formula & symmetry & case & theory & remark & result & observed \\
\hline
Cu2 Ge1 S1 Se2 & Cmc21 & - & AM05 & doubtful: the gap is so narrow that the bands may be inverted & mh* (harmonic average over directions) 0.820 mₑ & - \\
Ba3TaTi2O9 & P-3m1 & - & PBEsol+U & - & computed energy band gap 0.00 eV & - \\
Ga1 La1 O6 W1 & P312 & - & GAM & - & mean atomic volume 13.7 Å³ per atom & - \\
As1 Lu8 P3 Sb4 & I4/mmm & with the lattice vectors of Sc8AsP3Sb4 & HSE & - & computed energy band gap 0.00 eV & - \\
Nb2Rh2AlSb & I-42d & on the lattice of Nb2Rh2InSb & GGA-PBEsol & - & computed direct band gap 0.190 eV & - \\
VRh & Cmmm & - & MGGAC & - & computed energy band gap 0.00 eV & - \\
ZrPd2Cu & I4/mmm & -1.5% biaxial strain in the (110) plane & r²SCAN & - & relative change in the (110) interplanar spacing 1.217 % & - \\
In1 Pd2 Ta1 & P4/mmm & with the lattice vectors of ZrPd2In & HSE12s & - & DOS within ~0.2 eV of EF 0.431 states/eV per atom; average electron speed at the Fermi level 5.115 10⁵ m/s & - \\
Cd2 Mg1 O6 W1 & P21/c & with the lattice vectors of Ca2MgWO6 & HSE & - & lowest photon energy hν with α ≥ 10 μm⁻¹ 4.380 eV; optical reflectance for 589 nm light 15.00 %; optical constant n at 589 nm 2.264; k at 589 nm 0.000; optical constant n at 193 nm 1.528; k at 193 nm 1.151 & - \\
SrMg2Sb2O8 & P-3 & - & GGA-PBEsol & doubtful & mh* (harmonic average over directions) 6.119 mₑ & - \\
PbBi2ZrO6 & R3 & - & GGA-PBEsol & - & average electron effective mass 0.88 mₑ & - \\
P1 Pd1 Y1 & P-6m2 & - & HSE & - & mean atomic volume 18.7 Å³ per atom & - \\
VNi & P4/mmm & +1% uniaxial strain along [001] & MEAM (force field) & - & energy relative to the unstrained structure 1.253 meV/atom; uniaxial tensile stress (negative in compression) 3.224 GPa & - \\
C10H18Br2N4S2Sn & P-1 & - & rVV10 & doubtful: the cell isn't fully relaxed & computed direct band gap 3.161 eV & - \\
3C-SiC & F-43m & -1% biaxial strain in the (111) plane & PBE0 & - & computed energy band gap 3.00 eV & unstrained SiC (beta, F-43m): band gap = 2.4 eV \\
Bi1 In3 Pd2 & Fmm2 & - & HSE & - & incompressibility 84 GPa & - \\
Lu1 Pt1 Si1 & I41md & - & MACE-MPA-0 (machine-learned potential) & - & incompressibility 117 GPa & - \\
Ge4Sb2S7 & R-3m & -3% uniaxial strain along [1-100] & r2SCAN+rVV10 & doubtful: the gap is so narrow that the bands may be inverted & average electron effective mass 0.22 mₑ & - \\
WTi2Si2C5 & R3m & - & LDA & - & DOS within ~0.2 eV of EF 0.340 states/eV per atom & - \\
Ca8Li6AlCd & Cmmm & on the lattice of Ca8Zn6AlCd & GGA-PBEsol & - & DOS within ~0.4 eV of EF 0.776 states/eV per atom & - \\
O2 Pb1 & Fm-3m & external pressure of 1.5 GPa & HSE & - & mean atomic volume 12.1 Å³ per atom & O2 Pb1 (P42/mnm) at ambient pressure: volume = 13.88 Å³/atom (diffraction) \\
Cd1 F6 Mg1 Tl2 & P4/mmm & external pressure of 6 GPa & r²SCAN & - & computed direct band gap 4.350 eV & - \\
Se3Te2 & Cc & - & MS-PBEl & - & mh* (harmonic average over directions) 0.795 mₑ & - \\
Bi2 In1 S4 & Pbam & - & GGA-PBEsol & - & mean atomic volume 23.6 Å³ per atom & - \\